[GFN1-xTB (tight binding)] GeSi2N4 (space group Pm), -1.2% biaxial strain in the (001) plane: CBM effective mass = 0.92 m0
[SCAN] Ti2ZrC3 (space group I4/mmm) (remark: doubtful: it includes the strain energy of another functional's geometry): ΔH_f = -0.9 eV per atom
[GGA-PBEsol] ZnMnTe2 (space group Cm): volume per atom = 29 A^3/atom
[RPBE] tetragonal lead orthosilicate (space group I4/mmm) (remark: doubtful: it includes the strain energy of another functional's geometry): ΔH_f = -1.5 eV per atom [expt.: Pb2SiO4 (phase not stated): formation enthalpy -1309 kJ/mol (crystalline state)]
[GFN1-xTB (tight binding)] bulk Janus 3R-MoSSe, uniaxial strain ∥ [11-20]: +3% (remark: without LO-TO splitting): ω_max(Γ) = 359 cm⁻¹ [expt.: MoSSe (P3m1): highest zone-centre phonon 442 cm⁻¹ (film, 1 layer, 10 K, Raman)]
[GGA-PBE] Hf2Ta3Nb2C7 (space group I4mm), +2% biaxial strain in the (001) plane: mean density of states in a window of roughly ±0.4 eV centred on E_F = 0.308 states/eV per atom
[PET-OMat-S (machine-learned potential)] orthorhombic ordered Ta0.5Nb0.5MoP2 (space group Imm2), -1.6% biaxial strain parallel to (100): volume per atom = 15 A^3/atom
[GGA-PBE] rhombohedral NbAl (space group R-3m): volume per atom = 17 A^3/atom